| crystal | space group | case | experiment | method | remark | result |
|---|---|---|---|---|---|---|
| (001) monoclinic GaAlO₃ surface | C2/m | slab thickness = 5.6 Å | - | SevenNet-l3i5 (machine-learned potential) | - | specific surface energy 0.8 J m-2 |
| H₄FeMnO₄ | P2/m | sheet, layer count 2 | - | r2SCAN+rVV10 | not the ground state | ionisation energy 1.5 eV |
| (110) zinc-blende CuCl surface | F-43m | slab thickness = 7.5 Å | - | DFT (r2SCAN) | - | E_vac − E_CBM 3.4 eV |
| LiBiHf2O6 | R3 | - | - | DFT (PBE) | - | calculated VBM–CBM gap 3.1 eV |
| titanium vanadium tungsten nitride TiVWN₃ | Amm2 | - | - | PET-MAD-S 1.6 (machine-learned potential) | - | average volume per atom 9 Å^3/atom |
| indium gallium oxide InGaO₃ | R3c | - | InGaO3 (β-Ga2O3 type, C2/m): band gap 3.3 eV (approximate) | hybrid DFT (HSE06) | - | calculated VBM–CBM gap 3.4 eV |
| 2H-AgGaO2 | P63/mmc | N substituting for O, 25% N | - | rSCAN | - | total magnetic moment per cell 1 μ_B; highest spin magnetic moment among all atomic sites 0.312 μ_B |
| gallium aluminum arsenide GaAlAs₂ | P3m1 | Zn-on-Al substitution (site 3 of 3), on 1 of 9 sublattice sites | - | DFT (PBE) | doubtful: it includes the strain energy of another functional's geometry | energy of substitution 1.1 eV |
| TaSiAs | P4/nmm | (100) surface, 3.5 Å film | - | DFT (LDA) | - | electronic density of states near the Fermi level (within about 0.2 eV) 0.526 states/eV per atom |
| SnGe₄Se₂Te₃ | Cm | neutral interstitial H, 30-atom cell, chemical potentials of the pure elements | - | DFT (LDA) | doubtful: it includes the strain energy of another functional's geometry | E_f 1.2 eV |
| NaBiS2 | R-3m | (11-20) surface, 6.1 Å film | NaBiS2 (alloy, Fm-3m): band gap 1.4 eV (nanostructure, optical absorption) | hybrid DFT (HSE06) | - | calculated VBM–CBM gap 1.0 eV |
| Nb-Mo compound NbMo₂ | Fmmm | (100) slab, slab thickness = 6.3 Å | - | PET-OMAD-S (machine-learned potential) | - | specific surface energy 3.3 J m-2 |
| SrCu2O3 | Pmmn | (100) surface, 9.9 Å film | - | DFT (r2SCAN) | - | electronic density of states near the Fermi level (within about 0.2 eV) 0.515 states/eV per atom |
| W | - | - | - | PW91 | - | electronic density of states near the Fermi level (within about 0.2 eV) 0.457 states/eV per atom; Fermi velocity averaged over the Fermi surface 8.291 10⁵ m/s |
| β-NaS | - | - | formation enthalpy -398 kJ/mol for Na2S2 (powder, 298.15 K, experimental value quoted from the National Bureau of Standards tables) | DFT (PBEsol) | - | heat of formation -0.9 eV/atom |
| In2GaSb2As | Cm | (010) surface, 6.7 Å film | - | PBE+D3(BJ) | doubtful: it includes the strain energy of another functional's geometry | specific surface energy 0.6 J m-2 |
| In2Ga3As5 | Cm | (010) surface, 8.2 Å film | - | MACE-MPA-0+D3(BJ) (machine-learned potential) | - | specific surface energy 0.7 J m-2 |
| MoAsF | R3m | sheet, layer count 3 | - | DFT (LDA) | doubtful | E_vac − E_CBM 5.9 eV |
| Bi₂Sb₂SeTe₅ | Cm | sheet, layer count 2 | - | hybrid DFT (HSE06) | - | calculated VBM–CBM gap 0.6 eV |
| indium copper oxide InCu₇O₄ | C2/m | neutral native In interstitial, 36-atom cell, chemical potentials of the pure elements | - | DFT (r2SCAN) | - | E_f 1.2 eV |
| niobium carbide NbC | P6₃/mmc | - | NbC (cubic, Fm-3m): formation enthalpy -141.4 kJ/mol, or -0.7328 eV/atom (298 K) | DFT (r2SCAN) | - | heat of formation -0.6 eV/atom |
| scandium indium aluminum nitride Sc₂InAlN₄ | P3m1 | (11-20) slab, slab thickness = 6.9 Å | - | DFT (PBE) | - | specific surface energy 1.3 J m-2 |
| yttrium scandium aluminum nitride YScAl₄N₆ | Cm | - | - | DFT (PBE) | - | directionally averaged hole effective mass (harmonic mean) 0.484 m₀; mixing enthalpy with respect to C2/m YSc₅N₆ and C2/m YAl₅N₆ 66.33 meV atom⁻¹ |
| LaYO₂I₂ | Imma | - | - | vdW-DF-cx | - | heat of formation -3.1 eV/atom |
| Ti3Al3Si2C4 | P3m1 | - | - | DFT (PBE) | - | electronic density of states near the Fermi level (within about 0.4 eV) 0.225 states/eV per atom |
| Mo-Ir compound Mo₃Ir | Pm-3n | Au-on-Ir substitution, on 1 of 8 sublattice sites | - | rSCAN | - | electronic density of states near the Fermi level (within about 0.4 eV) 1.025 states/eV per atom |
| magnesium zinc oxide Mg₂ZnO₃ | P2₁/m | neutral O monovacancy (next to 5 Mg and 1 Zn), supercell size: 24 atoms | - | PBE0@PBE | - | calculated widest gap in the density of states around EF 3.719 eV; calculated energy gap between occupied and unoccupied states 3.719 eV |
| (10-10) wurtzite CdTe surface | P6₃mc | slab thickness = 7.9 Å | CdTe (zinc blende, F-43m): electron affinity 4.28 eV (300 K) | DFT (PBEsol) | - | E_vac − E_CBM 3.9 eV |
| Mo-Al compound MoAl₂ | Cmmm | Cd-on-Al substitution (site 2 of 3), on 1 of 36 sublattice sites | - | DFT (r2SCAN) | doubtful | energy of substitution 1.6 eV |
| (110) β1-NiZn surface | - | slab thickness = 11.5 Å | - | DFT (PBE) | - | WF 4.5 eV |
| Sn2Ge3Si3 | Pm | neutral Ge-on-Sn antisite (site 1 of 2), 32-atom cell, from the pure elements | - | DFT (r2SCAN) | - | E_f -0.3 eV |
| HgMg4ZnS4Se2 | Cm | Bi substituting for S (site 1 of 4), 1 in 8 | - | DFT (r2SCAN) | - | unit cell dimension a 21.49 Å; lattice parameter b 4.169 Å; lattice parameter c 6.640 Å; average distance from the impurity site to the 4 nearest atoms 2.753 Å; volume change per atom 4.164 % |